DFT results

- Cs5AuBi2 (I4/mcm): r2SCAN+rVV10 cell volume per atom 49.5 Å³/atom
- KLiZrF6 (Cmcm): DFT-r2SCAN cell volume per atom 14.8 Å³/atom
- YbAuPb (F-43m): DFT-PBE cell volume per atom 27.8 Å³/atom
- LiRuWO6 (R3): DFT-r2SCAN cell volume per atom 11.0 Å³/atom
- Cu2Mn3Te4 (P-42m): r2SCAN+rVV10 cell volume per atom 25.8 Å³/atom
- ScIrSi2 (Pnma): DFT-PBE cell volume per atom 15.4 Å³/atom
- Mg3Zr2N3 (I4/mmm): DFT (LDA) cell volume per atom 13.5 Å³/atom
- hexagonal ReB2 (P63/mmc): DFT-PBE cell volume per atom 9.2 Å³/atom [experiment: volume = 9.08 Å³/atom (diffraction)]
- Bi2O2Se (I4/mmm): vdW-DF-cx cell volume per atom 18.4 Å³/atom [experiment: volume = 18.49 Å³/atom (diffraction)]
- KLi6BiO6 (R-3m): DFT-PBE cell volume per atom 11.0 Å³/atom [experiment: volume = 10.65 Å³/atom (293 K, diffraction)]
- AlHfTaO6 (P42nm): DFT-PBE cell volume per atom 11.3 Å³/atom
- MgBe2O3 (P3m1): DFT-r2SCAN cell volume per atom 8.5 Å³/atom